First-principles data

Task: estimate the LDA result for TiMoN2 (P3m1, trigonal).
Answer: N(E) within ~0.4 eV of E_F 0.403 states/eV per atom

Q: What does GGA-PBE give for CuPt-type InGaAs2 (+1% equibiaxial strain in (0001), other strain components zero) (remark: without LO-TO splitting)?
A: The highest phonon wavenumber at q = 0 (without LO–TO splitting) is 231 cm^-1.

Q: What does GGA-PBE give for BaCaTi2O6 (P4/mmm, tetragonal) (remark: doubtful)?
A: The harmonic average of the effective mass of holes over crystal directions is 1.234 m0.

Task: estimate the MACE-MPA-0 (machine-learned potential) result for Nb3InN4 (Pm-3m).
Answer: G_Hill 57.84 GPa, polycrystalline Young's modulus (Hill) 162.7 GPa, C11 470.5 GPa, C12 202.0 GPa, C44 30.24 GPa and ν_H 0.407

Q: What does GGA-PBEsol give for Sc2Se2Te (I-4m2, tetragonal) (remark: doubtful: the gap is so narrow that the bands may be crossed or inverted)?
A: The theoretical bandgap is 0.07 eV.

Q: What does PET-OMat-S (machine-learned potential) give for TiAuLi2 (P4/mmm, tetragonal)?
A: The C44 is 38.83 GPa and the ν_H is 0.322.

Task: estimate the GGA-PBE result for nitratine (NaNO3) (R-3c).
Answer: volumetric mass density 2.153 g/cm^3, average nearest-neighbor distance 1.503 angstrom, a-axis length 5.163 angstrom, c lattice constant 17.04 angstrom and avg. NN distance at the Na site (6 neighbors) 2.442 angstrom
When NaNO3 (R-3c) is measured, the density is 2.26 g/cm³ (trigonal, single crystal) and a = 5.066, c = 16.577 Å (diffraction).

Q: What does GLLB-SC give for Mg2PBr (P-6m2) (+4.5% shear strain between [1-100] and [11-20])?
A: The electron band mass is 0.33 m0.

Task: estimate the GGA-PBEsol result for InAl2N3 (Cc, monoclinic) ((001)-plane biaxial strain: -1.5%).
Answer: harmonic average of the effective mass of holes over crystal directions 0.751 m0, total energy per atom referenced to zero strain 6.693 meV/atom and average in-plane stress (σ_xx + σ_yy)/2 (tensile > 0) -5.976 GPa

Task: estimate the GGA-PBEsol result for NaCl-type CsF.
Answer: harmonic average of the effective mass of holes over crystal directions 1.805 m0

Task: estimate the LDA result for AlBNAs (P3m1, trigonal).
Answer: ΔE_f -0.46 eV/atom

Task: estimate the GGA-PBE result for La2ScAlO6 (P4/mmm, tetragonal) (remark: doubtful: it includes the strain energy of another functional's geometry).
Answer: ΔE_f -3.38 eV/atom